Calculated properties

Within DFT-LDA, Zr8Cu2FeNi [P422, No. 89] is found to have an atomic volume of 17.4 Å³/atom.

Mo4Co3NiGe4 [Pm, No. 6] was studied in PET-OMat-S (machine-learned potential), where its atomic volume equals 13.5 Å³/atom.

Within PET-MAD-S 1.6 (machine-learned potential), Fr3RbCu4 [Pmmm, No. 47] is found to have an atomic volume of 40.2 Å³/atom.

CrIr4 [I4/m, No. 87] was studied in MACE-MPA-0 (machine-learned potential), where its atomic volume equals 14.1 Å³/atom.

Within DFT (PBEsol), LiBa3SrBi3O12 [R-3m, No. 166] is found to have an atomic volume of 15.0 Å³/atom.

Ta2Ni3Ge [P63/mmc] was studied in DFT (r2SCAN), where its atomic volume equals 13.1 Å³/atom.

K2PtCl6-type K2TiCl6 was studied in r²SCAN+rVV10, where its atomic volume equals 25.2 Å³/atom. Measurements on it find a volume of 26.08 Å³/atom (diffraction).

Sr2Cu2OSeF2 [P4mm] was studied in SevenNet-l3i5 (machine-learned potential), where its atomic volume equals 16.4 Å³/atom.

ordered Mg0.5Zn0.5Se [Pmn2_1, No. 31] was studied in hybrid DFT (HSE06), where its atomic volume equals 24.7 Å³/atom.

Within SevenNet-l3i5 (machine-learned potential), MgLaPd2Ge2 [P-3m1, No. 164] is found to have an atomic volume of 19.6 Å³/atom.

Ca2LaNi [P4mm] was studied in DFT (r2SCAN), where its atomic volume equals 31.0 Å³/atom.

Within DFT (PBEsol), Cd4ZnS3Se2 [Cm] is found to have an atomic volume of 24.7 Å³/atom.